Simulation summary

When a Tl_K center in monoclinic F5H4K (C2/c) (1 in 4) is calculated with N12-SX, the computed largest E_g near the Fermi energy is 7.472 eV and the computed electronic gap between occupied and empty levels is 7.472 eV.
We ran rMGGAC on a Cl_Se center (site 1 of 2) in trigonal Mo2SSe2Te (P3m1) (12.5% Cl) and found that its computed largest E_g near the Fermi energy is 0.299 eV and its computed electronic gap between occupied and empty levels is 0.000 eV.
When a Re_Ga center in tetragonal AgGaTe2 (I-42d) (1 in 8) is calculated with HSE06 hybrid DFT, the computed largest E_g near the Fermi energy is 0.957 eV and the computed electronic gap between occupied and empty levels is 0.957 eV. In the lab, undoped AgGaTe2 (I-42d) shows a band gap of 1.32 eV.
When an As_Se center (site 1 of 3) in orthorhombic Cd4Hg2S3Se3 (Pmm2) (1 in 6) is calculated with r2SCAN meta-GGA, the computed largest E_g near the Fermi energy is 0.430 eV and the computed electronic gap between occupied and empty levels is 0.000 eV.
When triclinic As2ClCu2F9 (P1) (close pair) is calculated with r2SCAN+rVV10 (remark: not the ground state), the computed largest E_g near the Fermi energy is 1.913 eV and the computed electronic gap between occupied and empty levels is 1.274 eV.
When a V_Al⁰ center (site 2 of 3) in rhombohedral Al7As4GaSb4 (R3) (32-atom cell) is calculated with r2SCAN meta-GGA, the computed largest E_g near the Fermi energy is 0.529 eV and the computed electronic gap between occupied and empty levels is 0.000 eV.
When monoclinic La2O7Ti2 (C2/m) is calculated with DFT-LDA, the computed largest E_g near the Fermi energy is 4.028 eV and the computed electronic gap between occupied and empty levels is 4.028 eV. Experiment gives La2O7Ti2 (monoclinic perovskite, P21) a band gap of 3.8 eV.
When triclinic CuInS5Zn3 (P1) is calculated with DFT-LDA, the computed largest E_g near the Fermi energy is 0.730 eV and the computed electronic gap between occupied and empty levels is 0.730 eV.
We ran HSE06+D3(BJ) on In7GaSe4S4 (P1) and found that its computed largest E_g near the Fermi energy is 1.478 eV and its computed electronic gap between occupied and empty levels is 1.478 eV.
When Bi substituting for Nb (site 1 of 2) in Nb2GeO6 (Cc) (12.5% Bi) is calculated with rev-vdW-DF2, the computed largest E_g near the Fermi energy is 0.753 eV and the computed electronic gap between occupied and empty levels is 0.753 eV.
We ran HSE06 hybrid DFT on a V_Cl⁰ center (next to 1 Mn) in tetragonal Cl6MnNaTl2 (I4/m) (30-atom cell) and found that its computed largest E_g near the Fermi energy is 1.865 eV, its computed electronic gap between occupied and empty levels is 0.954 eV, its total spin magnetic moment of the cell is 13 Bohr magnetons and its maximum spin magnetic moment on a single atom is 4.487 Bohr magnetons.
When a Se_S center in monoclinic Ag2In2STe3 (C2) (1 in 4) is calculated with CAM-B3LYP, the computed largest E_g near the Fermi energy is 3.434 eV and the computed electronic gap between occupied and empty levels is 3.434 eV.
We ran BEEF-vdW on trigonal F6GaIn (P-31c) and found that its computed largest E_g near the Fermi energy is 4.743 eV and its computed electronic gap between occupied and empty levels is 4.743 eV.
When monoclinic AlKS2 (C2) is calculated with HSE06 hybrid DFT, the computed largest E_g near the Fermi energy is 4.332 eV and the computed electronic gap between occupied and empty levels is 4.332 eV.
When a Cr_W center in triclinic CuO4W (1 in 4) is calculated with HSE06 hybrid DFT (remark: not the ground state; doubtful: the cell isn't fully relaxed), the computed largest E_g near the Fermi energy is 2.416 eV, the computed electronic gap between occupied and empty levels is 2.416 eV, the total spin magnetic moment of the cell is 4 Bohr magnetons and the maximum spin magnetic moment on a single atom is 0.781 Bohr magnetons. Experiment gives undoped CuO4W (triclinic, wolframite-related, P-1) a band gap of 2.3 eV (300 K, optical absorption).
We ran v2-sregTM on rhombohedral Au3CsK2Sb2 (R-3m) and found that its computed largest E_g near the Fermi energy is 1.038 eV and its computed electronic gap between occupied and empty levels is 1.038 eV.
We ran vdW-DF-cx on alpha-GeO8P2Sr and found that its computed largest E_g near the Fermi energy is 4.644 eV and its computed electronic gap between occupied and empty levels is 4.644 eV.
We ran HSE06 hybrid DFT on Ca substituting for K (12-fold site) in K4Ru2OCl10 (I4/mmm) (25% Ca) (remark: doubtful: the cells may be in different spin or electronic states, so their differences needn't come from the stated change) and found that its computed largest E_g near the Fermi energy is 2.038 eV and its computed electronic gap between occupied and empty levels is 2.038 eV.
When a Pd_Ca center in brownmillerite-type Al2Ca2O5 (25% Pd) is calculated with HISS, the computed largest E_g near the Fermi energy is 3.540 eV, the computed electronic gap between occupied and empty levels is 3.540 eV, the total spin magnetic moment of the cell is 2 Bohr magnetons and the maximum spin magnetic moment on a single atom is 1.443 Bohr magnetons.
When a Cl_S center (site 3 of 3) in a sheet of In2S3 (1 in 12) is calculated with r2SCAN meta-GGA, the computed largest E_g near the Fermi energy is 2.003 eV and the computed electronic gap between occupied and empty levels is 0.000 eV.
We ran HSE06 hybrid DFT on a Se_As center (next to 2 Al and 2 B) in tetragonal AlAs2B (P-4m2) (1 in 16) and found that its computed largest E_g near the Fermi energy is 0.897 eV and its computed electronic gap between occupied and empty levels is 0.000 eV.
We ran HSE06 hybrid DFT on As substituting for Se (site 1 of 3) in Zn7S4Se3 (R3m) (1 in 9) and found that its computed largest E_g near the Fermi energy is 2.030 eV and its computed electronic gap between occupied and empty levels is 0.000 eV.
We ran r2SCAN0 on Zn substituting for Ga (next to 1 N) in Ga3AlNP3 (P3m1) (1 in 12) (remark: doubtful) and found that its computed largest E_g near the Fermi energy is 0.213 eV, its computed electronic gap between occupied and empty levels is 0.000 eV, its total spin magnetic moment of the cell is 0.001 Bohr magnetons and its maximum spin magnetic moment on a single atom is 0.001 Bohr magnetons.
We ran HSE06 hybrid DFT on a V_Al⁰ center in orthorhombic AlB4N5 (Imm2) (50-atom cell) and found that its computed largest E_g near the Fermi energy is 3.186 eV, its computed electronic gap between occupied and empty levels is 0.844 eV, its total spin magnetic moment of the cell is 1 Bohr magnetons and its maximum spin magnetic moment on a single atom is 0.298 Bohr magnetons.